Simulation summary

Co3Ni (P2/m, No. 10), +0.5% uniaxial strain parallel to [001]; PBEsol; net magnetic moment 1.37 μB per atom
Ni2Co3Al3 (P4mm); WC; density of states within about 0.2 eV of the Fermi level 0.961 states/eV per atom; spin polarisation near the Fermi level -51.80 %; largest spin moment on one atom 1.205 μB
fluorite-type nickel disilicide; r²SCAN; volume 13.1 Å³ per atom [measured: volume = 13.17 Å³/atom (diffraction)]
Ga2AlAs3 (P3m1); WC; hole mass (harmonic mean over directions) 0.106 m_e
HgIn2As2Br2 (C2, No. 5); MACE-MPA-0 (machine-learned potential) (remark: doubtful: it relaxed to a cell whose proportions differ from the given one's by over 8%); lowest optical phonon at the zone centre (negative if imaginary) 36.35 cm⁻¹
BaSrTiSnO6 (I-4); PBE; volume 13.5 Å³ per atom
Ag2PbGeO4 (P-3m1, No. 164); r²SCAN; density of states within about 0.2 eV of the Fermi level 0.368 states/eV per atom
molybdenum(IV) sulfide, 2D sheet, using the MoSe2 cell parameters; PET-OMat-S (machine-learned potential) (remark: without LO-TO splitting); highest zone-center phonon frequency 437 cm⁻¹
Zr2InC MAX phase (P63/mmc, No. 194), +3% equibiaxial strain in (0001), other strain components zero; r2SCAN+rVV10; density of states within about 0.2 eV of the Fermi level 0.270 states/eV per atom
Nb2CS MAX phase; r²SCAN; volume 13.8 Å³ per atom
ordered AlP0.5Sb0.5 (R3m, No. 160); PBEsol; volume 24.6 Å³ per atom
BaCoSO (Cmcm, No. 63), +0.75% uniaxial strain parallel to [010]; CHGNet 0.3.0 (machine-learned potential); volume 20.2 Å³ per atom
Al2InGa3N3As3 (P31m), on the lattice of Al2InGa3N3P3; PBEsol; density of states within about 0.4 eV of the Fermi level 0.173 states/eV per atom
ZrNbF6 (Fm-3m, No. 225), +1% equibiaxial strain in (111), other strain components zero; PBE; density of states within about 0.2 eV of the Fermi level 1.128 states/eV per atom; mean in-plane stress, positive in tension 1.777 GPa
InAl2N3 (Cm, No. 8), (100)-plane biaxial strain: -1.6%; PBE (remark: doubtful); hole mass (harmonic mean over directions) 1.091 m_e
TeO3 (R-3c); PBEsol; lowest optical phonon at the zone centre (negative if imaginary) 199.7 cm⁻¹
ordered ReMoS1.5Te2.5 (Pm, No. 6); r²SCAN; density of states within about 0.4 eV of the Fermi level 0.175 states/eV per atom
La2CoNiSe6 (R-3, No. 148); MACE-MPA-0 (machine-learned potential) (remark: without LO-TO splitting); highest zone-center phonon frequency 167 cm⁻¹
LaYNb2O8 (C2, No. 5); PBE (remark: doubtful); mean electron effective mass 1.53 electron masses
Fe2MnPt3Ni2 (Cmmm, No. 65); r²SCAN; net magnetic moment 1.64 μB per atom
Y2Sc3N5 (I4/mmm, No. 139); PET-OMat-S (machine-learned potential); volume 12.9 Å³ per atom
KNiAsO4 (R-3); PBE+U; computed gap between filled and empty bands at the mesh's k-points, which can be wider than the band gap (0 if under 0.1 eV) 3.14 eV
AuCuSn2 (R3, No. 146), (0001)-plane biaxial strain: +2%; r²SCAN; density of states within about 0.4 eV of the Fermi level 0.350 states/eV per atom; energy relative to the unstrained cell 7.899 meV/atom; mean in-plane stress, positive in tension 3.159 GPa
B2NAs (Imm2, No. 44); rVV10; density 3.292 g/cm³; mean distance to the nearest neighbour 1.622 Å; lattice constant a 2.855 Å; lattice constant b 27.54 Å; lattice constant c 5.675 Å; mean distance from the As site to its 3 nearest neighbours 1.923 Å